Simulation summary

## Al₄PAs₃ in Amm2, no. 38, antimony substituting for arsenic (site 2 of 2), on 1 of 12 sublattice sites
GGA-PBE results
calculated widest gap near the Fermi level: 1.219 eV
calculated gap between filled and empty levels: 1.219 eV

## SnGeO4 in Cmmm, neutral Ge-on-Sn antisite, 24-atom cell
HSE06@PBE results
calculated widest gap near the Fermi level: 2.490 eV
calculated gap between filled and empty levels: 2.490 eV

## GaScN₂ in R3̄m, no. 166, +1% in-plane biaxial strain, (0001)-oriented (pseudocubic {111})
HSEsol results
calculated widest gap near the Fermi level: 2.615 eV
calculated gap between filled and empty levels: 2.615 eV

## Ti₃SrBa₂O₉ in P4mm, no. 99, neutral titanium vacancy (site 1 of 3), calculated in a cell of 30 atoms
HSE results
calculated widest gap near the Fermi level: 1.020 eV
calculated gap between filled and empty levels: 0.000 eV
net spin moment of the cell: 4 μB
largest spin moment on one atom: 0.638 μB

## scandium orthoaluminate in R32, no. 155, titanium substituting for scandium, on 1 of 8 sublattice sites
HSE results
calculated widest gap near the Fermi level: 3.065 eV
calculated gap between filled and empty levels: 2.819 eV
net spin moment of the cell: 1 μB
largest spin moment on one atom: 0.814 μB

## wurtzite zinc(II) sulfide in P6₃mc, no. 186, ε_biaxial = -0.5%, strain plane (0001)
HSE03 results
calculated widest gap near the Fermi level: 3.139 eV
calculated gap between filled and empty levels: 3.139 eV
measured: unstrained ZnS (2H, P63mc): band gap 3.91 eV (2 K, gap at Gamma)

## In₃AgNa₂S₆ in C2/m, no. 12, antimony substituting for sulfur (site 2 of 2), on 1 of 18 sublattice sites
GGA-PBEsol results
calculated widest gap near the Fermi level: 0.416 eV
calculated gap between filled and empty levels: 0.000 eV

## w-aluminium nitride, neutral aluminum vacancy, calculated in a cell of 36 atoms
GGA-PBE results
calculated widest gap near the Fermi level: 3.345 eV
calculated gap between filled and empty levels: 0.411 eV
measured: undoped AlN (P63mc): band gap 6.19 eV (7 K)

## KNbF6 in P42/mcm
HSE06@PBE results
calculated widest gap near the Fermi level: 8.075 eV
calculated gap between filled and empty levels: 8.075 eV

## Ge₃Si₅ in P3m1, no. 156
vdW-DF-C09 results
calculated widest gap near the Fermi level: 0.290 eV
calculated gap between filled and empty levels: 0.290 eV

## AlGa₃In₄N₈ in Cm, no. 8, neutral interstitial copper, calculated in a cell of 32 atoms
DFT-LDA results
calculated widest gap near the Fermi level: 0.684 eV
calculated gap between filled and empty levels: 0.000 eV

## AlSc₅N₆ in P2/m, no. 10, titanium substituting for scandium (site 2 of 3), on 1 of 10 sublattice sites
LAK results
calculated widest gap near the Fermi level: 0.593 eV
calculated gap between filled and empty levels: 0.000 eV

## α-germanium monotelluride in R3m, no. 160, arsenic substituting for tellurium, on 1 of 16 sublattice sites
GGA-PBEsol results
remark: doubtful
calculated widest gap near the Fermi level: 0.243 eV
measured: undoped GeTe (R3m): optical gap 0.8 eV (crystalline, approximate absorption edge, probably Burstein-shifted above the true gap)

## diamond cubic elemental silicon in Fd3̄m, no. 227, gallium on a lattice site, on 1 of 32 sublattice sites
TPSS results
calculated widest gap near the Fermi level: 0.591 eV
calculated gap between filled and empty levels: 0.000 eV
measured: undoped Si (diamond, Fd-3m): band gap 1.14 eV (298 K)

## hexagonal gallium monosulfide, selenium substituting for sulfur, on 1 of 16 sublattice sites
r²SCAN results
calculated widest gap near the Fermi level: 1.865 eV
calculated gap between filled and empty levels: 1.865 eV
measured: undoped GaS (P63/mmc): band gap 2.5 eV

## α-sodium metaaluminate, germanium substituting for aluminum, on 1 of 16 sublattice sites
GGA-PBE results
calculated widest gap near the Fermi level: 3.835 eV
calculated gap between filled and empty levels: 0.000 eV

## Cd₃S₂Te in P3m1, no. 156, neutral cadmium vacancy (next to 1 S and 3 Te), -3% biaxial strain in the (0001) plane of the ordered structure, 24-atom supercell
GGA-PBE results
calculated widest gap near the Fermi level: 0.248 eV
calculated gap between filled and empty levels: 0.000 eV

## Al₃GaAs₄ in Amm2, no. 38, tin substituting for gallium, on 1 of 8 sublattice sites
r2SCAN+D3(BJ) results
calculated widest gap near the Fermi level: 1.316 eV
calculated gap between filled and empty levels: 0.000 eV
measured: undoped Ga0.25Al0.75As (alloy, F-43m): band gap 2.0 eV (300 K, indirect, Schottky barrier photoresponse)

## HfSnSiGeO8 in I-4m2
HSE06@PBE results
calculated widest gap near the Fermi level: 4.096 eV
calculated gap between filled and empty levels: 4.096 eV

## AlGaN₂ in P3m1, no. 156, boron substituting for gallium, on 1 of 9 sublattice sites
DFT-LDA results
calculated widest gap near the Fermi level: 2.774 eV
calculated gap between filled and empty levels: 2.774 eV

## Sn3Si3N8 in Pm, neutral Xe interstitial, 28-atom cell
r²SCAN results
calculated widest gap near the Fermi level: 1.793 eV
calculated gap between filled and empty levels: 1.793 eV

## yttrium orthoniobate in P2/c, no. 13, neutral interstitial hydrogen, calculated in a cell of 24 atoms
r2SCANh results
calculated widest gap near the Fermi level: 3.723 eV
calculated gap between filled and empty levels: 0.756 eV
net spin moment of the cell: 1 μB
largest spin moment on one atom: 0.666 μB
measured: undoped YNbO4 (C2/c): band gap 4.1 eV (powder, absorption edge and luminescence excitation)

## TiSi3O8 in P2/m, neutral O interstitial, 48-atom cell
GGA-PBEsol results
calculated widest gap near the Fermi level: 1.215 eV
calculated gap between filled and empty levels: 1.215 eV

## Mg₂SSe in Cm, no. 8
MS2 results
calculated widest gap near the Fermi level: 3.604 eV
calculated gap between filled and empty levels: 3.604 eV

## Ti₅SiN₈ in I4̄, no. 82, neutral silicon-on-titanium antisite defect (site 1 of 2), calculated in a cell of 28 atoms
GGA-PBE results
calculated widest gap near the Fermi level: 1.154 eV
calculated gap between filled and empty levels: 1.154 eV

## orthorhombic perovskite barium titanium oxide, antimony substituting for titanium, on 1 of 6 sublattice sites
GGA-PBE results
calculated widest gap near the Fermi level: 2.299 eV
calculated gap between filled and empty levels: 0.000 eV
measured: undoped BaTiO3 (P4mm): band gap 3.1 eV (powder, diffuse reflectance)

## beta-disodium disulfide, neutral native sulfur interstitial, biaxially strained by +1% in the (0001) plane, cell of 32 atoms
HSE06@PBE results
calculated widest gap near the Fermi level: 2.417 eV
calculated gap between filled and empty levels: 2.417 eV

## ZrGeTe in P4/nmm, no. 129, hafnium substituting for zirconium, dopant: Hf, 6.25%
HSE results
remark: doubtful
calculated widest gap near the Fermi level: 0.264 eV
calculated gap between filled and empty levels: 0.264 eV
measured: undoped ZrGeTe (tetragonal ZrSiS-type (PbFCl-type), P4/nmm): band gap 0 eV (metallic, no gap)

## ZrHf₃O₈ in P4̄m2, no. 115
r2SCAN+rVV10 results
calculated widest gap near the Fermi level: 4.932 eV
calculated gap between filled and empty levels: 4.932 eV

## Al₄Sb₃As in P4̄3m, no. 215, silicon substituting for antimony, on 1 of 12 sublattice sites
GGA-PBEsol results
calculated widest gap near the Fermi level: 0.721 eV
calculated gap between filled and empty levels: 0.000 eV

## Sn₂RbAsBr₂ in P6̄m2, no. 187, tellurium substituting for bromine, on 1 of 8 sublattice sites
r²SCAN results
remark: doubtful: the moment doesn't fit the electron count, so bands are partly filled on this k-mesh
calculated widest gap near the Fermi level: 0.200 eV
calculated gap between filled and empty levels: 0.000 eV

## SnSi9 in Cm, neutral Sn-on-Si antisite (site 1 of 9), 30-atom cell
PBE0 results
calculated widest gap near the Fermi level: 1.146 eV
calculated gap between filled and empty levels: 1.146 eV